- tetragonal NiCuAl (space group I4mm), Ga dopant on an Al site, 1 in 9: PBEsol density of electronic states g(E) within roughly 0.4 eV on either side of the Fermi level 0.431 states/eV per atom
- tetragonal ZrSiO$_{4}$ (zirconium orthosilicate) (space group I$\bar{4}$m2), (100) surface, 9.3 Å film: PET-OMat-S (machine-learned potential) γ$_{surf}$ 0.74 J/m2
- η-AuSn$_{4}$ (space group Ccce): PBEsol volume per atom 24.7 Å³ per atom [observed: AuSn4 (Aea2): volume = 24.84 Å³/atom (diffraction)]
- orthorhombic CuSn$_{4}$ (space group Ccce): AM05 (remark: doubtful: it includes the strain energy of another functional's geometry) heat of formation 0.04 eV per atom
- tetragonal CaBiS$_{2}$F (space group P4/nmm), two-dimensional (2D) nanosheet, 1 layer: PBEsol+D3(BJ) calculated E$_{g}$ 0.67 eV
- Hf5C4N (space group R-3m): PBEsol density of electronic states g(E) within roughly 0.4 eV on either side of the Fermi level 0.155 states/eV per atom
- tetragonal AgO (silver monoxide) (space group I4$_{1}$/a): LAK (remark: doubtful: it includes the strain energy of another functional's geometry) heat of formation -0.27 eV per atom [observed: AgO (P21/c): formation enthalpy = -12 kJ/mol (at 298 K)]
- Fe2As (space group P4/nmm), (001) surface, 17.3 Å film: r2SCAN net spin moment 1.65 μ_B/atom